Simulation summary

In4AlP2As3 (R3m) by GGA-PBEsol -> V/N 26.0 Å^3/atom
anticotunnite Li2O, +0.75% uniaxial deformation along [001] by HSE06 hybrid DFT -> V/N 7.6 Å^3/atom; vs experiment: unstrained Li2O (Fm-3m): volume 8.22 Å³/atom (diffraction)
Sn2Ti2S5Se3 (P3m1, trigonal), at 2 gigapascals by r²SCAN+D3(BJ) -> V/N 21.1 Å^3/atom
Zr2NiSi (Amm2) by GGA-PBEsol -> V/N 17.0 Å^3/atom
Ti4K2O9 (C2/m, monoclinic), -1.2% uniaxial deformation along [010] by r2SCAN meta-GGA -> V/N 13.3 Å^3/atom
BiIn (P4/nmm, tetragonal), +1% uniaxial deformation along [110] by r2SCAN meta-GGA -> V/N 31.5 Å^3/atom; vs experiment: unstrained BiIn (P4/nmm): volume 29.88 Å³/atom (diffraction)
UIrSi (Pnma), +1% biaxial strain in the (001) plane by GGA-PBEsol -> V/N 17.5 Å^3/atom
AlGa2ScN4 (Pmm2, orthorhombic) by WC -> V/N 12.1 Å^3/atom
Cr5MgO8 (F-43m, cubic) by r²SCAN-L -> V/N 10.6 Å^3/atom
IrTaTi2 (Ama2, orthorhombic) by SevenNet-0 (machine-learned potential) -> V/N 16.2 Å^3/atom
In3Al2Sb5 (R3m) by GGA-PBEsol -> V/N 32.4 Å^3/atom
Y4C3 (I-43d, cubic), at 4.5 gigapascals by r2SCAN meta-GGA -> V/N 16.6 Å^3/atom
Ti4Mo3 (Cm), +2% biaxial strain in the (010) plane by HSE06 hybrid DFT -> V/N 16.5 Å^3/atom
SnGe3Si6 (Imm2, orthorhombic) by GFN1-xTB (tight binding) -> V/N 23.5 Å^3/atom
PbRuLaSi (P21/m, monoclinic), +2% uniaxial deformation along [010] by r2SCAN meta-GGA -> V/N 22.6 Å^3/atom
Zr5S8 (R-3m) by GGA-PBEsol -> V/N 20.2 Å^3/atom
Nb2La2BaO9 (I4/mmm, tetragonal), +0.5% uniaxial deformation along [100] by PET-MAD-S 1.6+D3(BJ) (machine-learned potential) -> V/N 13.9 Å^3/atom
Al4Ga2As3Sb3 (P3m1, trigonal) by HSE06 hybrid DFT -> V/N 26.1 Å^3/atom
Ag14NiCo (Cmmm, orthorhombic) by EAM (force field) -> V/N 16.4 Å^3/atom
Cs2BaIrO4 (I-4m2) by HSE06 hybrid DFT (remark: not the ground state) -> V/N 20.9 Å^3/atom
Ag3NiPt2 (C2/m, monoclinic) by r²SCAN+rVV10 -> V/N 15.1 Å^3/atom
CePt (Cmcm), +2.4% uniaxial strain along [100] by GGA-PBEsol -> V/N 22.6 Å^3/atom; vs experiment: unstrained CePt (Cmcm): volume 23.78 Å³/atom (diffraction)
VScCa2O6 (P4/mmm, tetragonal) by GGA-PBEsol -> V/N 11.8 Å^3/atom
In4RhLa2Ge2 (I4/mmm, tetragonal) by r2SCAN meta-GGA -> V/N 24.4 Å^3/atom